First-principles data

Formula, Symmetry, Case, Functional, Remark, Result, experiment
InGaSe2, -, "sheet, two layers, parallel, Se over Se", HSE06+D3(BJ), -, theoretical E_gap 2.1 eV, -
Ti3Sb, No. 63, -, PET-OMat-S (machine-learned potential), -, E_f -0.4 eV/atom, -
Co2Ni2In2BiSb, No. 6, 2:2 superlattice, r2SCAN meta-GGA, -, theoretical E_gap 0.0 eV, -
TaSe2, No. 166, -, r2SCAN-L, doubtful: it includes the strain energy of another functional's geometry, E_f -0.8 eV/atom, -
MnCu4ZnIn2, No. 123, -, EV93, -, theoretical E_gap 0.0 eV, -
Hf2Fe3As2, No. 160, -, vdW-DF2, -, hole effective mass mh* harmonically averaged over directions 0.417 m₀, -
Co3Pt, No. 123, -, DFT (PBEsol), -, V/N 12 Å³/atom, -
MgPb2SnSe4, No. 12, -, HSE06 hybrid DFT, -, average distance from Se to its 6 nearest neighbors 2.991 Å, -
tetragonal BaTiO3, -, -, r2SCAN meta-GGA, -, V/N 13 Å³/atom, "volume = 12.81 Å³/atom (298 K, diffraction)"
V5Cu, No. 123, -, HSE06 hybrid DFT, -, theoretical E_gap 0.0 eV, -
Cu2GeSSe2, Cmc21, -, r2SCAN meta-GGA, -, median photon energy of the optical transitions 2.936 eV, -
LaGaTeSe, No. 6, 4:4 superlattice, DFT (PBEsol), -, threshold energy for strong absorption (10 per micrometer) 1.633 eV; optical reflectance for 589 nm light 48.87 %; optical constant n at 589 nm 5.025; Im(ñ) at 589 nm 1.735; optical constant n at 193 nm 1.090; Im(ñ) at 193 nm 2.320, -
ZnCdSe2, R3m, 2 + 2 superlattice, DFT (PBEsol), -, V/N 25 Å³/atom, -
Rb2Cu2SSe, No. 38, -, r2SCAN meta-GGA, -, theoretical E_gap 1.8 eV, -
Pd4Ag2ZnHg, No. 123, 1:1 superlattice, HSE06 hybrid DFT, doubtful: it relaxed to a cell whose proportions differ from the given one's by over 8%, V/N 16 Å³/atom, -
Y2Co3RuSi2Ge2, No. 25, 1:1 superlattice, MGGAC, doubtful, max. atomic spin moment ms 0.602 μB, -